Calculated properties

Calculations on W3MoSi8 (tungsten molybdenum silicide) (P4/mmm) with r2SCAN meta-GGA yield a modulus of elasticity in shear of 204.7 GPa and an elastic modulus of 474 GPa.

With r2SCAN meta-GGA, we obtain for NaSbTeO6 (P312) a modulus of elasticity in shear of 35.8 GPa and an elastic modulus of 91.2 GPa.

Calculations on LaNi2PtB (lanthanum nickel platinum boride) (Imma) with r2SCAN meta-GGA yield a modulus of elasticity in shear of 54 GPa and an elastic modulus of 143 GPa.

Calculations on Re7Os2B3 (P-6m2) with r2SCAN meta-GGA yield a modulus of elasticity in shear of 224.8 GPa and an elastic modulus of 565 GPa.

In the lab, Ti3AlC (Pm-3m) shows a shear modulus of 83.4 GPa (powder) and a Young's modulus of 208.9 GPa (powder). With r2SCAN meta-GGA, we obtain for Ti3AlC (Pm-3m) a modulus of elasticity in shear of 109 GPa and an elastic modulus of 267 GPa.

With r2SCAN+rVV10, we obtain for SnHgK2Po4 (I-42m) a modulus of elasticity in shear of 11 GPa and an elastic modulus of 27.8 GPa.

Calculations on CaLu2Ag2S5 (calcium lutetium silver sulfide) (Cm) with r2SCAN meta-GGA yield a modulus of elasticity in shear of 31 GPa and an elastic modulus of 81 GPa.

Calculations on ScHTe (P-6m2) with r2SCAN meta-GGA yield a modulus of elasticity in shear of 57 GPa and an elastic modulus of 138 GPa.

Calculations on Ce2ThN (cerium thorium nitride) (P4/nmm) with r2SCAN meta-GGA yield a modulus of elasticity in shear of 45.9 GPa and an elastic modulus of 112 GPa.

In the lab, Be2C (Fm-3m) shows a Young's modulus of 313.81 GPa (293 K). Calculations on beryllium carbide (Fm-3m) with r2SCAN+rVV10 yield a modulus of elasticity in shear of 244 GPa and an elastic modulus of 526 GPa.

With r2SCAN meta-GGA, we obtain for MgGa2 intermetallic (P6_3/mmc) a modulus of elasticity in shear of 16 GPa and an elastic modulus of 45 GPa.

With r2SCAN meta-GGA, we obtain for Cs2PdF6 (cesium palladium fluoride) (Fm-3m) a modulus of elasticity in shear of 7 GPa and an elastic modulus of 19 GPa.

With r2SCAN meta-GGA, we obtain for HfCu2Si2 (hafnium copper silicide) (I4/mmm) (spin-unpolarized) a modulus of elasticity in shear of 71 GPa and an elastic modulus of 186 GPa.

With DFT (PBE), we obtain for Na3AgS2 (Ibam) a modulus of elasticity in shear of 13.9 GPa and an elastic modulus of 36 GPa.

Calculations on NbBeB (niobium beryllium boride) (P-6m2) with DFT (PBE) yield a modulus of elasticity in shear of 210 GPa and an elastic modulus of 482 GPa.

In the lab, Ni5Al3 (Cmmm) shows a Young's modulus of 196 GPa. With r2SCAN meta-GGA, we obtain for Ni5Al3 intermetallic (R-3m) a modulus of elasticity in shear of 48 GPa and an elastic modulus of 133 GPa.

Calculations on WRe2C (tungsten rhenium carbide) (P3m1) with r2SCAN meta-GGA yield a modulus of elasticity in shear of 164 GPa and an elastic modulus of 432 GPa.

With r2SCAN meta-GGA, we obtain for Sr2PtIrO5 (P4/m) (no spin) a modulus of elasticity in shear of 39.3 GPa and an elastic modulus of 109 GPa.

Calculations on HfRu3B (hafnium ruthenium boride) (P4/mbm) with r2SCAN meta-GGA yield a modulus of elasticity in shear of 134 GPa and an elastic modulus of 345 GPa.

Calculations on TaRe2B6 (R-3m) with r2SCAN meta-GGA yield a modulus of elasticity in shear of 265.1 GPa and an elastic modulus of 627 GPa.

With r2SCAN meta-GGA, we obtain for Ir2SbAsTe2 (P21) a modulus of elasticity in shear of 92 GPa and an elastic modulus of 227 GPa.

Calculations on BiGeTe3 (R-3) with r2SCAN+rVV10 yield a modulus of elasticity in shear of 14 GPa and an elastic modulus of 35 GPa.

With r2SCAN meta-GGA, we obtain for Tl2TeCl6 (Fm-3m) a modulus of elasticity in shear of 8 GPa and an elastic modulus of 22 GPa.

With DFT (PBE), we obtain for NaH4F5 (I4_1/a) a modulus of elasticity in shear of 6.5 GPa and an elastic modulus of 17 GPa.

Calculations on LiMoB4 (lithium molybdenum boride) (P6/mmm) with r2SCAN meta-GGA yield a modulus of elasticity in shear of 131 GPa.

Calculations on CsBaAu3Sb2 (cesium barium gold antimonide) (R-3m) with r2SCAN+rVV10 yield a modulus of elasticity in shear of 11 GPa and an elastic modulus of 29 GPa.

Calculations on Rb3Pt4Tl2In intermetallic (Cmmm) with r2SCAN meta-GGA yield a modulus of elasticity in shear of 11 GPa and an elastic modulus of 30 GPa.

Calculations on HgSc2Se4 (mercury scandium selenide) (P2/m) with r2SCAN+rVV10 yield a modulus of elasticity in shear of 21 GPa and an elastic modulus of 52 GPa.

Calculations on ZrBeZn intermetallic (P6_3mc) with r2SCAN meta-GGA yield a modulus of elasticity in shear of 90 GPa and an elastic modulus of 217 GPa.

With r2SCAN meta-GGA, we obtain for Y2NiAl intermetallic (Amm2) a modulus of elasticity in shear of 13 GPa and an elastic modulus of 38 GPa.

Calculations on Ta2NiC2 (tantalum nickel carbide) (I4/mmm) with r2SCAN meta-GGA yield a modulus of elasticity in shear of 172.4 GPa and an elastic modulus of 429 GPa.

Calculations on UTc2 (Cmcm) with r2SCAN meta-GGA yield a modulus of elasticity in shear of 20 GPa and an elastic modulus of 58 GPa.